crystal	symmetry	system	theory	remark	result	experimental value
Ge4SiC3	Pmm2	-	GGA-PBE	-	volume 15 Å³/atom	-
TiHfAl4O10	Amm2	(001) biaxial strain, ε = -2.4%	r²SCAN	-	lattice constant a 9.674 Å; lattice constant b 3.523 Å; lattice constant c 9.607 Å; density 5.014 g/cm³; mean distance to the nearest neighbour 1.850 Å; shortest distance from O to its first shell of neighbours 1.802 Å	-
calcite-type indium borate	-	-	GGA-PBE	-	density 5.329 g/cm³; mean distance to the nearest neighbour 1.547 Å; lattice constant a 4.884 Å; lattice constant c 15.72 Å; mean distance from the In site to its 6 nearest neighbours 2.195 Å	a = 4.822, c = 15.438 Å (296 K, diffraction)
AlB3N4	P-4m2	-	DFT-LDA	-	mean electron effective mass 0.47 m_e	-
TiSr2N2Br2	I4/mmm	+1.6% strain along the [001] axis, no transverse cell relaxation	GGA-PBEsol	-	mean distance to the nearest neighbour 2.433 Å; shortest distance from N to its first shell of neighbours 2.054 Å; longest distance from N to its first shell of neighbours 2.054 Å	-
Li2Zn2AlSb	R3m	-	DFT-LDA	-	lattice constant a 4.345 Å; lattice constant c 19.25 Å; density 4.645 g/cm³; mean distance to the nearest neighbour 2.614 Å; shortest distance from Li to its first shell of neighbours 2.671 Å; longest distance from Li to its first shell of neighbours 3.276 Å	-
ZrSSe	-	two-dimensional (2D) nanosheet	GGA-PBE	doubtful	electron affinity 5.1 eV	-
GaAgSeTe	P-6m2	-	PBE+D3(BJ)	-	volume 26 Å³/atom	-
PbCr3	Pm-3n	-	DFT-LDA	doubtful	volume 13 Å³/atom	-
AgCaAs	P63/mmc	-	r²SCAN	-	formation energy -0.9 eV/atom	-
hexagonal BaZrSe3	P63/mmc	-	SevenNet-0 (machine-learned potential)	-	volume 29 Å³/atom	-
GaInSe2	-	two-dimensional (2D) nanosheet, in-plane εxx = εyy = +1.5%	r²SCAN	without LO-TO splitting	highest zone-center phonon frequency 262 cm-1	-
GaYScN3	Cm	-	GGA-PBEsol	-	formation energy -1.3 eV/atom	-
strontium hafnium selenide (SrHfSe3)	P4mm	-	GGA-PBEsol	-	density 5.975 g/cm³; mean distance to the nearest neighbour 2.671 Å; lattice constant a 5.149 Å; lattice constant c 5.274 Å; mean distance from the Se site to its 2 nearest neighbours 2.609 Å	-
PbZrO3	Pnma	-	GGA-PBE	doubtful: it includes the strain energy of another functional's geometry	formation energy -2.5 eV/atom	-
tantalum carbide (TaC)	Fm-3m	lattice fixed to that of ZrC	GGA-PBEsol	-	density of states within about 0.2 eV of the Fermi level 0.373 states/eV per atom; mean Fermi velocity 8.473 10⁵ m/s	-